crystal & symmetry & functional & shear modulus [GPa] & Young's modulus [GPa] & experimental value \\
\hline
NdPO4 & I41/amd & r²SCAN+rVV10 & 48 & 129 & NdPO4 (P21/c): shear modulus = 61 GPa (polycrystal), Young's modulus = 157 GPa (polycrystal) \\
N₂ScTi & #141 & DFT-r2SCAN & 191 & 457 & - \\
Ba₂MnO₆Ta & #139 & r²SCAN+U & 89 & 222 & - \\
orthorhombic PdS₂ & #61 & r²SCAN+rVV10 & 27 & 69 & - \\
zincblende FLi & - & r²SCAN+rVV10 & 21 & 57 & FLi (Fm-3m): Young's modulus = 91 GPa; FLi (rock salt, Fm-3m): shear modulus = 48.46 GPa (297 K, adiabatic, Hill average from single-crystal constants, resonance) \\
AgAl₅H₂O₁₀Pd₂ & #10 & DFT-r2SCAN & 81 & 209 & - \\
MgO & #216 & DFT-r2SCAN & 51 & 134 & MgO (periclase, Fm-3m): shear modulus = 132 GPa (298 K, polycrystalline average); MgO (phase not stated): Young's modulus = 310 GPa (single crystal, 298 K, whisker, along whisker axis) \\
Ca₂MgTe₃ & #10 & r²SCAN+rVV10 & 16 & 42 & - \\